{"compound": "Cs2Ag2ThS4", "space_group": "C2/m", "method": "PBEsol", "B0 [GPa]": 38}
{"compound": "Nb2Ta3", "space_group": "C2/m", "system": "on the lattice of Nb2Mo3", "method": "HSE06", "computed bandgap energy [eV]": 0.0}
{"compound": "CrMn2Ga", "space_group": "Fm-3m", "system": "-1.2% biaxial strain in the (001) plane", "method": "BLYP", "density of states within about 0.2 eV of the Fermi energy [states/eV per atom]": 1.107, "mean Fermi velocity ⟨vF⟩ [10⁵ m/s]": 2.465, "spin polarization around the Fermi energy [%]": -41.63, "maximum local spin moment [μ_B]": 3.321}
{"compound": "ScAlSi", "space_group": "I41md", "method": "LDA", "density of states within about 0.2 eV of the Fermi energy [states/eV per atom]": 0.212}
{"compound": "Ag2AlSn", "space_group": "P4/mmm", "method": "PBEsol", "cell volume per atom [Å^3/atom]": 19}
{"compound": "Hg8SeTe7", "space_group": "P3m1", "method": "HSE06", "remark": "without LO-TO splitting", "top zone-centre optical mode [cm-1]": 162}
{"compound": "M-type YTaO4", "system": "at p = 3 GPa", "method": "MVS", "computed Eg^dir [eV]": 5.089, "measured": "YTaO4 (C2/c) at ambient pressure: band gap 5.0 eV (transmittance)"}
{"compound": "In6P4SbAs", "space_group": "Cm", "system": "+3% biaxial strain in the (010) plane, other dimensions held", "method": "HSE06", "strain energy per atom [meV/atom]": 22.51, "mean in-plane stress σ∥ (positive = tensile) [GPa]": 3.850}
{"compound": "MgPb2Se3", "space_group": "P-3m1", "system": "+1.2% (0001) biaxial strain", "method": "PBEsol", "electron band mass [m_e]": 0.13}
{"compound": "La3As2Bi", "space_group": "P-3m1", "method": "MACE-MPA-0 (machine-learned potential)", "cell volume per atom [Å^3/atom]": 32}
{"compound": "AlN", "space_group": "P42/mnm", "system": "at 12 GPa", "method": "PBEsol", "remark": "without LO-TO splitting", "top zone-centre optical mode [cm-1]": 852, "measured": "AlN (F-43m): highest zone-centre phonon 646 cm⁻¹ (film, infrared spectroscopic ellipsometry)"}
{"compound": "CsAuSe", "space_group": "Cmcm", "method": "MS2", "harmonic mean of the directional hole effective masses [m_e]": 0.917}